{"compound": "NbSe2", "space_group": "Pa-3", "method": "r2SCAN+rVV10", "formation energy [eV/atom]": -0.54}
{"compound": "TaWIrCo5", "space_group": "Amm2", "method": "DFT (LDA)", "remark": "doubtful: it includes the strain energy of another functional's geometry", "formation energy [eV/atom]": -0.30}
{"compound": "NiRhTa4", "space_group": "I422", "method": "DFT-r2SCAN", "formation energy [eV/atom]": -0.29}
{"compound": "V2Mn2Se3S3", "space_group": "Pm", "method": "MACE-MPA-0 (machine-learned potential)", "formation energy [eV/atom]": -0.69}
{"compound": "Ag6GeSO8", "space_group": "I4_1/amd", "method": "SCAN+rVV10", "formation energy [eV/atom]": -0.92}
{"compound": "AgNa4I5", "space_group": "R-3m", "method": "DFT-r2SCAN", "formation energy [eV/atom]": -1.35}
{"compound": "Cd3HgZn4S8", "space_group": "R3m", "method": "DFT-HSE06", "formation energy [eV/atom]": -0.75}
{"compound": "Fe4USi4", "space_group": "I4/m", "method": "DFT-HSE06", "remark": "not the ground state; doubtful: it includes the strain energy of another functional's geometry", "formation energy [eV/atom]": 0.11}
{"compound": "Pd4Ti3Si4", "space_group": "Immm", "method": "DFT-r2SCAN", "formation energy [eV/atom]": -0.74}
{"compound": "In2AgPt3", "space_group": "P4/mmm", "method": "mBEEF", "formation energy [eV/atom]": -0.29}
{"compound": "Pb2SnFeO6", "space_group": "R-3", "system": "R-3 ordering, 0% unlike pairs", "method": "rVV10", "remark": "doubtful", "formation energy [eV/atom]": -1.42}
{"compound": "Pb2AuPt", "space_group": "P-3m1", "method": "DFT-HSE06", "formation energy [eV/atom]": -0.20}
{"compound": "RhSnF6", "space_group": "R-3", "method": "RPA@r2SCAN", "formation energy [eV/atom]": -1.98}
{"compound": "LiYO2", "space_group": "P6_3/mmc", "method": "DFT-HSE06", "formation energy [eV/atom]": -3.01}
{"compound": "Sn2TiZr2Se10", "space_group": "P3m1", "method": "MACE-MPA-0 (machine-learned potential)", "remark": "doubtful: it includes the strain energy of another functional's geometry", "formation energy [eV/atom]": -0.87}
{"compound": "CoRu2Sc", "space_group": "P4/mmm", "method": "vdW-DF2", "formation energy [eV/atom]": -0.16}
{"compound": "ZnLaGe", "space_group": "P6_3/mmc", "method": "DFT-r2SCAN", "formation energy [eV/atom]": -0.79}
{"compound": "W13Cu3", "space_group": "Amm2", "method": "DFT-r2SCAN", "formation energy [eV/atom]": 0.28}
{"compound": "KTlS", "space_group": "Pnma", "method": "MS-PBEl", "formation energy [eV/atom]": -0.71}
{"compound": "RhScLiSb", "space_group": "F-43m", "method": "BLYP", "formation energy [eV/atom]": -0.82}
{"compound": "Zn2Pt2La", "space_group": "P4/mmm", "method": "MACE-MPA-0 (machine-learned potential)", "formation energy [eV/atom]": -0.83}
{"compound": "Ta3CoAu2Zn6", "space_group": "Cmmm", "method": "PET-OMat-S (machine-learned potential)", "remark": "not the ground state", "formation energy [eV/atom]": -0.04}
{"compound": "L21 FeCo2Si", "measured": "formation enthalpy -154 kJ/mol (powder, 298 K, high-temperature direct synthesis calorimetry)", "method": "vdW-DF", "formation energy [eV/atom]": -0.25}
{"compound": "C4H9As7", "space_group": "P2_1/m", "method": "HSE06+D3(BJ)", "formation energy [eV/atom]": 0.31}